Simulation summary

We ran r2SCAN-L on TaAgCu<sub>4</sub> (F-43m) and found that its electronic DOS in a window of about ±0.2 eV centered on the Fermi energy is 0.304 states/eV per atom.

When CsRb<sub>2</sub>TcO<sub>4</sub> (I-4) is calculated with r²SCAN, the lowest optical phonon frequency at Γ (imaginary shown as negative) is 47.32 1/cm.

We ran PET-OMAD-S (machine-learned potential) on Nb<sub>2</sub>H (C222) (remark: without LO-TO splitting) and found that its top zone-centre optical mode is 1362 1/cm.

When InSb<sub>2</sub>Te (P-1) is calculated with GGA-PBEsol, the a-axis lattice constant is 4.288 Å, the cell parameter along the b axis is 6.924 Å, the c lattice constant is 9.004 Å, the ρ is 6.858 g/cc, the mean nearest-neighbour distance is 2.930 Å and the average distance from Sb to its 6 nearest neighbors is 3.097 Å.

When BaRhAl<sub>2</sub> (R-3m) is calculated with MS2, the calculated E<sub>gap</sub> is 0.00 eV.

When AgAuN<sub>4</sub>Te<sub>2</sub> (P-1) (+0.75% uniaxial strain along [010]) is calculated with HSE06+D3, the lowest optical phonon frequency at Γ (imaginary shown as negative) is 20.09 1/cm.

We ran PET-OMAD-S (machine-learned potential) on Sr2CN2I2 (C2/m) and found that its formation energy is -1.34 eV per atom.

We ran GGA-PBEsol on TiSi<sub>2</sub>C<sub>3</sub> (I-4m2) (+0.75% uniaxial strain along [001]) and found that its E(ε) − E(0) is 0.440 meV per atom and its tension-positive uniaxial stress is 1.845 GPa.

We ran HSE12+SOC on AlB2-type ZrB<sub>2</sub> (P6/mmm) (+4.5% shear strain between [11-20] and [1-100]) and found that its electronic DOS in a window of about ±0.2 eV centered on the Fermi energy is 0.077 states/eV per atom, its E(ε) − E(0) is 18.42 meV per atom and its shear stress component is 12.95 GPa.

We ran EAM (force field) on Ti<sub>2</sub>WAl<sub>9</sub> (Fmmm) (remark: doubtful: it relaxed to a cell whose proportions differ from the given one's by over 8%) and found that its G<sub>Hill</sub> is 25.76 GPa, its Young's modulus (Voigt–Reuss–Hill average) is 69.49 GPa, its ν<sub>H</sub> is 0.349, its polycrystalline longitudinal sound velocity is 5.081 km/s, its polycrystalline transverse sound velocity is 2.448 km/s and its θ<sub>D</sub>^el is 319.8 K.

We ran HSE06 on Os<sub>2</sub>S<sub>5</sub> (C2/m) and found that its formation energy is 0.11 eV per atom.

When Ga<sub>2</sub>AlSb<sub>3</sub> (I-4m2) (+2.4% uniaxial strain along [100]) is calculated with SCAN0, the calculated E<sub>gap</sub> is 1.35 eV.

When CsKLi<sub>2</sub>ZrSe<sub>4</sub> (P2) (-2% uniaxial strain along [100]) is calculated with DD-PBE0, the calculated E<sub>g</sub> (direct) is 4.179 eV.

We ran LDA on InAl<sub>2</sub>P<sub>3</sub> (I-4m2) and found that its calculated E<sub>g</sub> (direct) is 1.657 eV.

We ran AM05 on Ba<sub>2</sub>Zn<sub>4</sub>AlGaGe<sub>2</sub> (Amm2) (on the lattice of Ba2Zn4AlGaSn2) and found that its electronic DOS in a window of about ±0.2 eV centered on the Fermi energy is 0.375 states/eV per atom.

When Hf<sub>2</sub>GaP (P6<sub>3</sub>/mmc) is calculated with HSE06, the formation energy is -0.92 eV per atom.

When Y3BiSe4F4 (P3m1) is calculated with rVV10, the C<sub>33</sub> is 88.58 GPa, the C<sub>44</sub> is 31.49 GPa, the maximum zone-centre vibrational frequency of the computational cell is 352.6 1/cm, the formation energy referenced to the P3m1 phases of BiSeF and YSeF is -7.305 meV per atom, the ν<sub>H</sub> is 0.296 and the polycrystalline longitudinal sound velocity is 4.383 km/s.

We ran r²SCAN on CdHgZn6Te8 (P3m1) and found that its formation energy is -0.50 eV per atom.

When TlAu<sub>2</sub>Sb (Pm) is calculated with GGA-PBEsol, the θ<sub>D</sub>^el is 134.9 K.

When NbRh<sub>2</sub>Pt (P4/mmm) is calculated with PET-MAD-S 1.6 (machine-learned potential), the G<sub>Hill</sub> is 129.7 GPa, the Young's modulus (Voigt–Reuss–Hill average) is 330.6 GPa, the C<sub>11</sub> is 367.0 GPa, the C<sub>12</sub> is 184.6 GPa, the C<sub>13</sub> is 175.8 GPa and the C<sub>33</sub> is 388.7 GPa.

When BaMgO2 (P4/mmm) is calculated with r2SCAN+D4, the volume is 16.6 Å³ per atom.

We ran rev-vdW-DF2 on CsAuC<sub>2</sub> (P4/mmm) (remark: without LO-TO splitting) and found that its top zone-centre optical mode is 1968 1/cm. Experiment gives CsAuC2 (P4/mmm) a highest zone-centre phonon of 1993 cm⁻¹ (powder, Raman).

When cubic Ca<sub>2</sub>Si is calculated with M05, the calculated E<sub>g</sub> (direct) is 1.742 eV. In the lab, Ca2Si (Pnma) shows a band gap of 0.9 eV (298 K, from conductivity slope or optical absorption edge, not stated which).

We ran r²SCAN on GaB<sub>3</sub>As<sub>3</sub>Bi (P3m1) and found that its volume is 17.5 Å³ per atom.

We ran HSE06 on Fe5Al4Si (P4/mmm) (-3% biaxial strain in the (110) plane) (remark: doubtful: the cell isn't fully relaxed) and found that its calculated E<sub>gap</sub> is 0.00 eV.

When Sc<sub>2</sub>Ir<sub>3</sub>Zn (P-3m1) is calculated with HISS+SOC, the volume is 15.3 Å³ per atom.

We ran r²SCAN on ordered Ge<sub>0.25</sub>Si<sub>0.75</sub> (P-4m2) and found that its a-axis lattice constant is 3.884 Å, its c lattice constant is 10.97 Å, its ρ is 3.148 g/cc, its mean nearest-neighbour distance is 2.372 Å, its shortest Si–X distance (X in the first shell) is 2.361 Å and its d<sub>max</sub> from Si to its first coordination shell is 2.394 Å.

When WRu<sub>2</sub>Ni (P4/mmm) is calculated with HSE06 (remark: without LO-TO splitting), the top zone-centre optical mode is 256 1/cm.

We ran HSE03 on Sr2Lu2Cu2Se3S3 (Cm) and found that its polycrystalline longitudinal sound velocity is 3.919 km/s, its polycrystalline transverse sound velocity is 2.166 km/s and its θ<sub>D</sub>^el is 253.8 K.

We ran HSE06 on Hg<sub>3</sub>Zn<sub>4</sub>Se<sub>7</sub> (I-4m2) and found that its calculated E<sub>gap</sub> is 1.07 eV.

We ran HLE17 on Hf2TiSiC4 (P3m1) and found that its orientationally averaged effective hole mass (harmonic average) is 3.190 m₀.

When Ga<sub>5</sub>P<sub>2</sub>As<sub>2</sub>Sb (R3m) is calculated with PET-MAD-S 1.6 (machine-learned potential), the lowest optical phonon frequency at Γ (imaginary shown as negative) is 43.59 1/cm, the mean phonon thermal conductivity κ<sub>ph</sub> at a temperature of 300 K is 20.86 W/mK, the in-plane (⊥ c) lattice thermal conductivity at room temperature is 24.34 W/mK, the lattice thermal conductivity parallel to c (300 K) is 13.90 W/mK and the lattice thermal conductivity (κ<sub>xx</sub> + κ<sub>yy</sub> + κ<sub>zz</sub>)/3 at room temperature with one isotope per element is 21.33 W/mK.